DFT results

## SnGeRhVTe6, sheet
r2SCAN results
maximum atom-resolved spin moment: 1.951 Bohr magnetons

## HfTi4N5 (space group R-3m), +2% biaxial strain in the (0001) plane
PBEsol results
lattice strain Δd/d_0 of the (0001) planes: -1.482 %

## TaZr2TiSi4 (space group No. 47)
LDA results
density of states N(E) averaged over approximately E_F ± 0.2 eV: 0.504 states/eV per atom

## SnBaO3 (space group No. 65), constrained to the PbSnO3 lattice
PBE results
G_H: 94.67 GPa
E_Hill: 234.2 GPa
Poisson's ratio from the Hill-averaged bulk and shear moduli: 0.237
aggregate compressional wave velocity V_P: 6.252 km/s
transverse wave speed c_T in a polycrystalline solid: 3.670 km/s
experiment: unstrained SnBaO3 (Pm-3m): Young's modulus = 244 GPa (powder, ultrasonic pulse-echo), Poisson's ratio = 0.221 (polycrystal, 95% dense, ultrasonic pulse-echo), transverse speed of sound = 3.814 km/s (polycrystal, 95% dense, ultrasonic pulse-echo); unstrained SnBaO3 (cubic, Pm-3m): shear modulus = 99.9 GPa (ceramic), longitudinal speed of sound = 6150 m/s (single crystal, 298 K)

## AlRuTi5C3 (space group No. 160), +1% [0001] uniaxial strain
PBE results
density of states N(E) averaged over approximately E_F ± 0.2 eV: 0.452 states/eV per atom
strain energy E_s: 1.218 meV/atom
uniaxial stress (+ tensile, − compressive): 2.835 GPa

## CdInGaS4 (space group P222)
PBEsol+D3(BJ) results
orientationally averaged effective hole mass (harmonic average): 0.420 mₑ
G_H: 19.87 GPa
E_Hill: 52.51 GPa
Poisson's ratio from the Hill-averaged bulk and shear moduli: 0.321
aggregate compressional wave velocity V_P: 4.108 km/s

## lonsdaleite Si, +1.6% [0001] uniaxial strain
HSE06 results
calculated E_g^dir: 1.876 eV
experiment: unstrained Si (Fd-3m): smallest direct gap = 3.4 eV (298 K, at Γ)

## HgZnAg2As2S6 (space group No. 1)
r2SCAN results
E_form: -0.30 eV atom⁻¹

## Ga3InN4 (space group No. 186), [1-100]–[0001] shear strain: +2.25%
PBEsol results
calculated E_g: 1.09 eV
experiment: Ga3InN4 (alloy, P63mc): band gap = 2.55 eV (film, 105 nm, 295 K, optical transmission)

## PbCdSSe (space group R3m), +1.5% biaxial strain in the (0001) plane
vdW-DF-C09 results
atomic volume: 24.8 Å³ per atom

## Co2CO (space group No. 187), constrained to the Cr2CO lattice
MS2 results
magnetization M: 0.59 μB/atom

## tetragonal PbTiO3 (space group P4mm), +1.5% biaxial strain in the (001) plane
SCAN results
calculated E_g: 1.99 eV